DFT results

| formula | symmetry | case | measured | theory | remark | result |
|---|---|---|---|---|---|---|
| CsKS | R-3m | at the lattice parameters of CsKSe | - | GGA-PBEsol | - | static permittivity 8.3 |
| LiOsF6 | P312 | - | - | GGA-PBEsol | doubtful: two programs disagree under PBEsol | energy of formation -2.11 eV per atom |
| Ba4H4At3I | I4mm | - | - | r²SCAN | - | calculated smallest direct gap 3.126 eV |
| Ta4Nb4MnFe | Cmmm | +1.6% uniaxial strain along [010] | - | GGA-PBEsol | without LO-TO splitting | top optical phonon 256 cm⁻¹ |
| orthorhombic MgSiN2 | - | -1.2% strain applied along the [100] axis | MgSiN2 (Pna21): a = 5.282, b = 6.459, c = 4.986 Å (293 K, powder XRD, on the paper's own axes); unstrained MgSiN2 (Pna21): density = 3140 kg/m³ (ceramic, 300 K) | r²SCAN | - | lattice constant a 5.209 Å; lattice constant b 6.489 Å; lattice constant c 4.988 Å; density 3.167 g/cm³; mean distance to the nearest neighbour 1.820 Å; shortest distance from N to its first shell of neighbours 1.732 Å |
| ZrRh2Cu | P4/mmm | - | - | rev-vdW-DF2 | - | energy of formation -0.58 eV per atom |
| Mg4HgO5 | I4/m | - | - | r²SCAN | - | volume 10.5 Å³ per atom |
| RbO2Cl | Cmcm | -1% (001) biaxial strain | - | r²SCAN+D4 | - | energy relative to the unstrained cell 0.565 meV/atom; mean in-plane stress, positive in tension -0.464 GPa |
| Ca2Rh3Pd | R-3m | - | - | PET-OMat-S (machine-learned potential) | - | shear modulus (Hill average) 54.38 GPa; Young's modulus (Hill average) 141.2 GPa; elastic constant C11 192.7 GPa; elastic constant C12 87.56 GPa; elastic constant C13 71.60 GPa; elastic constant C33 200.8 GPa |
| In3Ga2As5 | Imm2 | - | - | PET-OMAD-S (machine-learned potential) | - | transverse speed of sound in a polycrystal 2.262 km/s; elastic Debye temperature 253.6 K |
| Sc3Pt2Ga | P4/mmm | - | - | MS1 | - | energy of formation -1.09 eV per atom |
| TiV3O6 | R3 | - | - | r²SCAN+rVV10 | - | volume 10.1 Å³ per atom |
| MgZn3Se2Te2 | P3m1 | -1.2% biaxial strain in the (0001) plane | - | vdW-DF2 | without LO-TO splitting | top optical phonon 279 cm⁻¹ |
| CuSnF6 | P-1 | -3% strain applied along the [010] axis | - | MN15 | - | largest spin moment on one atom 0.856 μB |
| LaYAuGe | Amm2 | - | - | GGA-PBEsol | - | lowest optical phonon at the zone centre (negative if imaginary) 72.03 cm⁻¹; electron-phonon coupling constant λ 0.458; electrons' mean free path at 300 K 3.551 nm |
| BaAuSi2P3 | P21/m | - | - | optB88-vdW | - | calculated band gap 0.95 eV |
| LaYCu2 | Fm-3m | - | - | r²SCAN+SOC | doubtful | mean Fermi velocity 4.083 10⁵ m/s |
| Al2B5N6P | R3m | +3% biaxial strain in the (0001) plane | - | LDA | - | calculated smallest direct gap 1.523 eV |
| MgZnSe2 | P-4m2 | at 2 GPa | - | HSE06 | - | calculated band gap 3.06 eV |
| Li2MnSnSe4 | I-4 | -1.5% (001) biaxial strain | - | r²SCAN | - | volume 25.2 Å³ per atom |
| Sc2NbAlC | P4/mmm | - | - | rev-vdW-DF2 | doubtful: it includes the strain energy of another functional's geometry | energy of formation -0.52 eV per atom |
| Ga3BN3P | P3m1 | - | - | r²SCAN | - | lowest optical phonon at the zone centre (negative if imaginary) 102.8 cm⁻¹; mean lattice thermal conductivity at 300 K 133.4 W/(m K); lattice thermal conductivity across the c axis at 300 K 152.5 W/(m K); lattice thermal conductivity along the c axis at 300 K 95.15 W/(m K); mean lattice thermal conductivity at 300 K with a single isotope of each element 148.1 W/(m K) |
| AgPdZn2 | P4/mmm | - | - | PET-OMAD-S (machine-learned potential) | doubtful: it relaxed to a cell whose proportions differ from the given one's by over 8% | volume 14.3 Å³ per atom |
| CsRb5Au2Br4 | C2/m | -0.5% (001) biaxial strain | - | GGA-PBEsol | - | static permittivity 5.8 |
| La2Ni2SiAs | P-6m2 | - | - | HSE06 | - | lowest optical phonon at the zone centre (negative if imaginary) 78.56 cm⁻¹ |
| CrRu2Zn | Fm-3m | at 10 gigapascals | - | r²SCAN | - | volume 12.4 Å³ per atom |
| ZrMo2O8 | Pmn21 | +2% uniaxial strain along [010], other dimensions held | - | GGA-PBEsol | without LO-TO splitting | top optical phonon 997 cm⁻¹ |
| MgCN2 | P6_3/mmc | at 1.5 gigapascals | - | PET-OMAD-S (machine-learned potential) | - | volume 10.7 Å³ per atom |
| Ba2SrO3 | P-3m1 | - | - | PET-OMAD-S (machine-learned potential) | - | elastic constant C44 45.46 GPa; Poisson's ratio (Hill average) 0.270; longitudinal speed of sound in a polycrystal 4.729 km/s; transverse speed of sound in a polycrystal 2.657 km/s; elastic Debye temperature 327.1 K |
| Mn2FeSn | F-43m | - | - | r²SCAN | doubtful: the result may have an error that comes from the set-up or the analysis | lowest optical phonon at the zone centre (negative if imaginary) -113.1 cm⁻¹ |
| LaGaSe2 | P2_1 | - | - | GGA-PBEsol | - | volume 24.0 Å³ per atom |
| Mg3Zr | P4/mmm | - | - | LDA | - | density of states within about 0.2 eV of the Fermi level 0.611 states/eV per atom; mean Fermi velocity 4.883 10⁵ m/s |